First-principles data

Within PBEsol, AlAuS₂ (C2/c) is found to have a formation energy from the elements of -0.73 eV per atom.

AgCdTa (P4/nmm) was studied in PET-OMat-S (machine-learned potential), where its formation energy from the elements equals 0.10 eV per atom.

CdClI₂ (C2) was studied in PBEsol, where its formation energy from the elements equals -0.68 eV per atom.

TiV2C (Cmcm) was studied in HSE06, where its formation energy from the elements equals -0.52 eV per atom.

Within r2SCAN, S₂SeZn₃ (Cc) is found to have a formation energy from the elements of -0.94 eV per atom.

N₄TaW₃ (Amm2) was studied in r2SCAN, where its formation energy from the elements equals -0.45 eV per atom.

Within PBEsol, KS (P63/mmc) is found to have a formation energy from the elements of -0.95 eV per atom. In experiments on K2S2 (P-62m), the formation enthalpy is -432 kJ/mol (powder, 298.15 K, National Bureau of Standards selected value from evaluated thermochemical measurements).

Within r2SCAN+D3(BJ), AsS₂Sc₃Se₄ (Cm) is found to have a formation energy from the elements of -1.59 eV per atom.

Within PET-MAD-S 1.6 (machine-learned potential), Sr4Ir4CdInSi2 (I4mm) is found to have a formation energy from the elements of -0.55 eV per atom.

I₂K₂LiORb (I4mm) was studied in SevenNet-l3i5 (machine-learned potential), where its formation energy from the elements equals -1.38 eV per atom.

Within OFR2, Ta2V3Nb (R-3m) is found to have a formation energy from the elements of -0.04 eV per atom.

Within r2SCAN+rVV10, GaNi₄Zr (F-43m) is found to have a formation energy from the elements of -0.42 eV per atom.

Cu3AuI4 (P-43m) was studied in N12, where its formation energy from the elements equals -0.10 eV per atom.

Within PET-OMat-S (machine-learned potential), hexagonal palladium silicide is found to have a formation energy from the elements of -0.69 eV per atom. When Pd2Si (P-62m) is measured, the formation enthalpy is -240.2 kJ/mol.

LiS₂Sc (P-3m1) was studied in OFR2, where its formation energy from the elements equals -1.90 eV per atom.

AlCuSTe (I2₁2₁2₁) was studied in vdW-DF2, where its formation energy from the elements equals -0.69 eV per atom.

Al₄N₃Sb (Pmm2) was studied in HSE06, where its formation energy from the elements equals -0.81 eV per atom.

PtAgCu2 (I4/mmm) was studied in r2SCAN+D3(BJ), where its formation energy from the elements equals -0.06 eV per atom.

HfO₆SiSn₂ (R3) was studied in r2SCAN+rVV10, where its formation energy from the elements equals -2.49 eV per atom.

K₃O₉SbTa₂ (P-3m1) was studied in BLYP (remark: doubtful: it includes the strain energy of another functional's geometry), where its formation energy from the elements equals -2.36 eV per atom.

ordered Mg₀.₅Zn₀.₂₅Cd₀.₂₅Te (I-4) was studied in SCAN+rVV10, where its formation energy from the elements equals -0.70 eV per atom.

Within HSE06, Ba4SnP (P4/mmm) (remark: doubtful: it includes the strain energy of another functional's geometry) is found to have a formation energy from the elements of -0.79 eV per atom.

Within PET-MAD-S 1.6 (machine-learned potential), AgCdGeNaSe₄ (I-4) is found to have a formation energy from the elements of -0.62 eV per atom.

Within r2SCAN, Ga₃HfIr₃Mg₃Ti₂ (Imm2) is found to have a formation energy from the elements of -0.63 eV per atom.

RbCd2BO3Br2 (R32) was studied in r2SCAN, where its formation energy from the elements equals -1.81 eV per atom.

AgInSn₂ (P4/mmm) was studied in SCAN+rVV10 (remark: doubtful: it relaxed to a cell whose proportions differ from the given one's by over 8%), where its formation energy from the elements equals 0.09 eV per atom.

CNb₂Si (P6₃/mmc) was studied in HSE06, where its formation energy from the elements equals -0.69 eV per atom.

Within TM, FNbO₄Zr (P222₁) is found to have a formation energy from the elements of -3.14 eV per atom.

Within r2SCAN, Nb3VS10 (Pm) (remark: doubtful: it includes the strain energy of another functional's geometry) is found to have a formation energy from the elements of -0.83 eV per atom.

Within HSE06, LaO₆SbSr₂ (C2/m) is found to have a formation energy from the elements of -2.65 eV per atom.

ZrCuSiAs-type AsLaOZn was studied in PBEsol, where its formation energy from the elements equals -1.90 eV per atom.

FeLa₂Sn (R3m) was studied in PBEsol (remark: not the ground state), where its formation energy from the elements equals -0.19 eV per atom.